DFT results

* InPt3 (P63/mmc): GGA-PBEsol formation energy -0.32 eV/atom
* Si2Ge3 (C2/m): r²SCAN formation energy 0.01 eV/atom
* InHf3B (Pm-3m): optPBE-vdW formation energy -0.35 eV/atom
* TiMoCAs (P-6m2): SCAN formation energy -0.63 eV/atom
* AuBa2P (Fm-3m): PET-MAD-S 1.6 (machine-learned potential) formation energy -1.08 eV/atom
* Zr2TaCN (C2): r²SCAN formation energy -1.11 eV/atom
* stannite CZTSe: GGA-PBEsol formation energy -0.36 eV/atom; vs measured: Cu2ZnSnSe4 (I-4): formation enthalpy -392 kJ/mol, or -0.5079 eV/atom (calorimetry of direct synthesis from the elements)
* AlB2-type yttrium diboride: HSE formation energy -0.63 eV/atom